Calculated properties

In4Te3 [Pnnm], on the r2SCAN+rVV10 structure; evGW0; calculated band gap: 0.6 eV [observed: band gap = 0.46 eV]
B2 HfCo [Pm-3m]; r2SCANh; energy of formation: -0.5 eV per atom [observed: formation enthalpy = -95 kJ/mol, or -0.4923 eV/atom (experimental value quoted from Guo and Kleppa)]
2H-molybdenum(IV) selenide; r2SCAN+D4; volume: 21 Å³ per atom
Ni3Ti-type TiPd3; vdW-DF2; lattice constant a: 5.711 Å; lattice constant c: 9.321 Å [observed: a = 5.49, c = 8.98 Å (DO24)]
rock-salt lanthanum monophosphide; B3LYP; energy of formation: -1.9 eV per atom [observed: formation enthalpy = -72.2 kcal/mol (NaCl type)]
L12 ThRh3; BLYP; energy of formation: -0.8 eV per atom [observed: formation enthalpy = -241 kJ/mol (high-temperature direct synthesis calorimetry)]
hematite (diiron trioxide); LAK; energy of formation: -1.9 eV per atom [observed: formation enthalpy = -824.2 kJ/mol]
cadmium tin diphosphide chalcopyrite; r2SCAN+D4; volume: 25 Å³ per atom